Calculated properties

SiGe (Pmma) by vdW-DF-cx -> theoretical smallest direct gap 0.622 eV
Ga₂TeSe (P6₃mc), freestanding sheet, 2-layer by HSE06@PBE -> theoretical smallest direct gap 1.640 eV [experiment: GaTe0.5Se0.5 (alloy, monoclinic, C2/m): band gap 1.8 eV (nanostructure, photoluminescence)]
2H-MoTe2 (P63/mmc), sheet, 3 layers by rev-vdW-DF2 -> theoretical smallest direct gap 1.056 eV [experiment: bulk MoTe2 (P63/mmc): smallest direct gap 1.06 eV (spectroscopic ellipsometry)]
Ge2SSe (P21/m), sheet, 1 layer by rev-vdW-DF2 -> theoretical smallest direct gap 1.383 eV [experiment: bulk Ge2SSe (alloy, Pnma): smallest direct gap 1.38 eV (polarised absorption and photoreflectance)]
Pb3S2Se (Immm), (010) surface, 6.0 Å film by r²SCAN+rVV10 -> theoretical smallest direct gap 1.900 eV
WMoSe₄ (C2/m) by HSE06@PBE -> theoretical smallest direct gap 1.660 eV [experiment: WMoSe4 (alloy, P63/mmc): smallest direct gap 1.56 eV (optical absorption at room temperature)]
wurtzite AlAs (P63mc) by HSE03 -> theoretical smallest direct gap 2.338 eV [experiment: AlAs (cubic, F-43m): smallest direct gap 2.95 eV]
monoclinic HfO2 (P21/c), (010) surface, 5.2 Å film by HSE06@PBE -> theoretical smallest direct gap 3.432 eV [experiment: bulk HfO2 (monoclinic, P21/c): smallest direct gap 5.61 eV (powder, 300 K, diffuse reflectance)]
CdMgS₂ (P3m1) by HSE06@PBE -> theoretical smallest direct gap 3.095 eV
LiCsBr₂(100) surface (P4/nmm), 10.5 Å thick layer by HSE06@PBE -> theoretical smallest direct gap 5.361 eV
Sn₅SSe₄(112̄0) surface (R3̄m), 8.4 Å thick layer by DFT-PBEsol -> theoretical smallest direct gap 0.749 eV
ZrHfS₄ (P2/m), freestanding sheet, 1-layer by HSE06@PBE -> theoretical smallest direct gap 2.095 eV
MgGeO₃ ilmenite(0001) surface, 18.3 Å thick layer by HSEsol -> theoretical smallest direct gap 5.608 eV [experiment: bulk MgGeO3 (Pbca): optical gap 5.68 eV (polycrystal, 295 K, diffuse reflectance)]
zinc blende ZnS(110) surface, 7.7 Å thick layer by DFT-PBE -> theoretical smallest direct gap 2.415 eV [experiment: bulk ZnS (β, F-43m): band gap 3.6 eV (0 K)]
InAlAs2 (P3m1), (11-20) surface, 6.2 Å film by HSEsol -> theoretical smallest direct gap 1.918 eV
ZrO2 (P42/nmc) by PBE0@PBE -> theoretical smallest direct gap 6.905 eV [experiment: ZrO2 (tetragonal, P42/nmc): smallest direct gap 5.87 eV (film, nanostructure, 5 nm layers in Al2O3 nanolaminate, Al2O3 absorption subtracted, optical transmission and reflection)]
GaInSSe (R3m) by HSE03 -> theoretical smallest direct gap 1.131 eV
SiC(101̄0) surface (P6₃/mmc), 4.9 Å thick layer by WC (remark: doubtful: the gap is so narrow that the bands may be crossed or inverted) -> theoretical smallest direct gap 0.489 eV [experiment: bulk SiC (cubic, F-43m): smallest direct gap 6.0 eV (300 K)]
3R-GaSe by HSE06@PBE -> theoretical smallest direct gap 1.688 eV [experiment: band gap 2.0 eV]
SnSiO4 (P-421m), (001) surface, 11.9 Å film by HSE03 -> theoretical smallest direct gap 1.409 eV
Al₃GaN₄(010) surface (Cm), 6.3 Å thick layer by HSE06@PBE -> theoretical smallest direct gap 3.834 eV [experiment: Al0.75Ga0.25N (alloy, wurtzite, P63mc): band gap 5.25 eV (film, 300 K, deep-UV photoluminescence)]